DFT results

PBEsol gives Al4As3P (space group P-43m, cubic) a Vickers hardness predicted by an empirical model of 6.211 GPa, a longitudinal wave speed cL in a polycrystal of 6.209 km s⁻¹, an aggregate shear-wave velocity VS of 3.482 km s⁻¹ and a ΘD (elastic) of 410.2 K.
PBE predicts that NiCu6(1 0 0) surface (space group C2/m, monoclinic) (4.2 Å slab) has a nearest-neighbor distance averaged over all atoms of 2.478 Å, a geometric slab thickness excluding atomic radii of 3.334 Å and a minimum interatomic distance of 2.450 Å.
PBE gives Zn2SSe (space group Pmc21) an a-axis length of 3.949 Å, a b of 6.840 Å, a c-axis length of 6.477 Å, a mass density of 4.591 g cm⁻³, a nearest-neighbor distance averaged over all atoms of 2.393 Å and a minimum interatomic distance of 2.363 Å.
HSE06 predicts that a 2D sheet of GeBi2Te4 (space group R3m, rhombohedral) (2 monolayers) (remark: doubtful: the step to a band edge, which was taken from another method's bands, may not hold here) has a theoretical electronic band gap of 0.00 eV. In the lab, bulk GeBi2Te4 (alloy, R-3m) shows a band gap of 0.18 eV (10 K, photon-energy-dependent ARPES).
SevenNet-0 (machine-learned potential) gives Nb2Mn (space group P-3m1) a volume per atom of 16.2 A^3/atom.
r2SCAN gives Br_Se (6-fold site) in a sheet of Sb4SSe2Te3 (1/4 substitution) (remark: doubtful) a net magnetic moment of the simulation cell (spin only) of 0.333 μB and a largest local spin magnetic moment μ_spin of 0.027 μB.
PBE gives CdHgZnS3 (space group Cm, monoclinic) (remark: without LO-TO splitting) a maximum zone-center phonon frequency (no LO-TO splitting) of 295 1/cm.
PBE gives GaNbO4(1 1 0) surface (space group C2/m, monoclinic) (7.2 Å slab) an IP of 7.41 eV.